Computed values

## Ir1 P1 S1 (No. 198), temperature: 300
DFT-r2SCAN results
highest principal lattice thermal conductivity (LTC) at 300 K from an r2SCAN phonon BTE calculation: 51.77 W/mK
lattice contribution to the thermal conductivity along the least conducting axis at 300 K, calculated by solving the BTE with the r²SCAN functional: 51.77 W/mK
κL,max/κL,min at 300 K (r2SCAN, BTE): 1.00
lattice contribution to the thermal conductivity at 300 K (directional average, single isotope per element, r2SCAN + BTE): 52.86 W/mK
mean relative phonon linewidth at 300 K (BTE, r2SCAN): 0.2 %
proportion of κL due to wave-like phonon tunnelling at 300 K (Boltzmann equation, r2SCAN): 0.0 %

## fluorite-type CuAl2 (No. 225), compare: mixture
RPBE results
V0 (RPBE): 16.51 Å^3/atom
RPBE enthalpy of formation ΔHf at 0 K: -0.175 eV atom⁻¹
experiment: CuAl2 (I4/mcm): volume 14.96 Å³/atom (diffraction); CuAl2 (I4/mcm): formation enthalpy -9.75 kcal/mol (298 K)

## Bi4 Pb1 Te7 (No. 164)
rev-vdW-DF2 results
E_form: -0.2 eV atom⁻¹
experiment: formation enthalpy -223 kJ/mol

## PdSbAs (P213)
DFT-r2SCAN results
magnetic moment per atom: 0.0 μ_B/atom

## Y3AsS2 (I4/mmm)
r2SCAN, from the optical spectrum results
Drude plasma frequency: 5.20 eV

## Be1 F6 Ni1 (No. 148)
r2SCAN+U results
E_form: -2.1 eV atom⁻¹

## ZnHfF6 (R-3)
HSE06, on the structure from r2SCAN results
ε∞ (HSE06): 2.11

## Ca3 Cd2 In1 (No. 123)
DFT-PBEsol results
electrical resistivity at 300 K: 18 uOhm cm

## Al3 B3 Ca4 O13 (No. 218)
a learned potential, on a structure that the potential relaxed and DFT didn't results
volume of the MLFF-optimized structure without DFT optimization: 12.69 Å^3/atom
energy of formation ΔEf from a machine-learned interatomic potential at the geometry optimized with that potential rather than DFT: -3.194 eV atom⁻¹
energy relative to competing phases from a machine-learning potential, on a geometry optimized with the potential but not with DFT: 124 meV atom⁻¹

## Ca1 Pt1 Sr1 (No. 216)
r2SCAN+rVV10 results
magnetic moment per atom: 0.0 μ_B/atom

## Cd1 Se2 Zn1 (No. 156)
r2SCAN+rVV10 results
volume per atom: 25 Å^3/atom

## cubic CdSe (No. 216)
DFT-r2SCAN results
crystal density: 5.52 g/cm3
energy above the convex hull of competing phases: -416 meV atom⁻¹
crystal binding energy relative to isolated atoms: 2.56 eV atom⁻¹
experiment: density 5.66 g/cm³ (zinc blende); CdSe (P63mc): cohesive energy 108.8 kcal/mol (atomization energy per formula unit)

## Al1 Cd2 Sb1 Se2 (No. 44)
DFT-HSE06 results
computed Eg: 1.4 eV

## Cd3 Ge1 Sr1 (No. 107)
linear response in PBEsol results
electron-phonon coupling constant λ: 0.26

## BaBeF4 (Pnma)
DFT-r2SCAN results
electronic dielectric constant: 2.21
min. optical phonon freq. (Γ point): 20 cm-1
top of the phonon spectrum at Γ with the LO–TO correction applied: 950 cm-1

## Ac1 N1 (No. 225)
r2SCAN+rVV10 results
magnetic moment per atom: 0.0 μ_B/atom

## Hg1 Pt2 Zn1 (No. 123)
DFT-r2SCAN results
crystal density: 17.17 g/cm3
energy above the convex hull of competing phases: 49 meV atom⁻¹
crystal binding energy relative to isolated atoms: 3.66 eV atom⁻¹
DOS at the Fermi level: 0.23 per eV per atom

## Hg2 Nb2 O7 (No. 109)
DFT-r2SCAN results
volume per atom: 13 Å^3/atom

## Ba1 Pr2 S5 Zn1 (No. 140)
DFT-r2SCAN results
highest principal lattice thermal conductivity (LTC) at 300 K from an r2SCAN phonon BTE calculation: 1.39 W/mK
phonon mean free path at 50% cumulative lattice thermal conductivity at 300 K (BTE, r2SCAN): 17.7 nm
lattice contribution to the thermal conductivity at 300 K (directional average, single isotope per element, r2SCAN + BTE): 1.39 W/mK
Γ_4ph/Γ_total of heat-carrying phonons at 300 K (r2SCAN, BTE): 9 %

## Hf1 Mg1 N2 (No. 141)
PBEsol, quasi-harmonic to first order results
direction-averaged linear CTE at 300 K from PBEsol: 9.0 ppm/°C
PBEsol mean coefficient of linear thermal expansion (CLTE) between 300 and 1000 K: 10.4 ppm/°C
average Grüneisen parameter at 300 K (PBEsol): 1.81

## HgAsO3 (P-31m)
a calculation of effective masses (r2SCAN on HSE06's structure, without spin-orbit coupling) results
average hole effective mass (r2SCAN): 0.80 m_0
electron effective mass for density of states calculations: 0.23 m_0
smallest principal value of the conduction-band effective mass tensor: 0.15 m_0
effective electron mass mn* in the direction of largest mass: 0.30 m_0
splitting between the lowest and next conduction bands at the conduction band minimum: 3.93 eV
hole DOS mass: 1.65 m_0

## As2 Ru2 Y1 (No. 139)
r2SCAN+rVV10 results
volume per atom: 17 Å^3/atom

## F1 H1 K1 Na1 (No. 160)
r2SCAN+rVV10 results
E_form: -1.6 eV atom⁻¹

## Al2 Co1 Li2 Si1 (No. 164)
DFT-r2SCAN results
crystal density: 3.49 g/cm3
energy above the convex hull of competing phases: 183 meV atom⁻¹
crystal binding energy relative to isolated atoms: 3.47 eV atom⁻¹
DOS at the Fermi level: 0.26 per eV per atom

## Zr2OsPtSb2 (P-4m2)
r2SCAN+rVV10 results
magnetic moment per atom: 0.0 μ_B/atom

## Li8 Mg1 Np2 O12 (No. 2)
DFT-r2SCAN results
E_form: -2.5 eV atom⁻¹

## Br2 Nb1 O1 (No. 8), gap: HSE06, wavelength: 589, thickness: 500
r2SCAN with independent particles and HSE06's gap results
IPA optical dielectric constant: 5.75

## ZnCN2 (R3m)
DFT-HSE06 results
computed Eg^dir: 4.53 eV
crystal density: 3.50 g/cm3
energy above the convex hull of competing phases: 66 meV atom⁻¹

## cubic Rb2TeI6
r2SCAN+rVV10 results
magnetic moment per atom: 0.0 μ_B/atom

## cubic perovskite CsHgF3 (No. 221)
r2SCAN+rVV10 results
crystal density: 6.85 g/cm3
energy above the convex hull of competing phases: -16 meV atom⁻¹
crystal binding energy relative to isolated atoms: 3.09 eV atom⁻¹

## Ag2 Ba1 Se2 (No. 194)
r2SCAN+rVV10 results
electron effective mass for density of states calculations: 0.16 m_0
smallest principal value of the conduction-band effective mass tensor: 0.14 m_0
effective electron mass mn* in the direction of largest mass: 0.19 m_0
splitting between the lowest and next conduction bands at the conduction band minimum: 0.92 eV
hole DOS mass: 0.81 m_0
hole effective mass in the lightest direction: 0.14 m_0

## Sc2SeS2 (Immm)
DFT-r2SCAN results
crystal density: 3.39 g/cm3
energy above the convex hull of competing phases: 13 meV atom⁻¹
crystal binding energy relative to isolated atoms: 5.41 eV atom⁻¹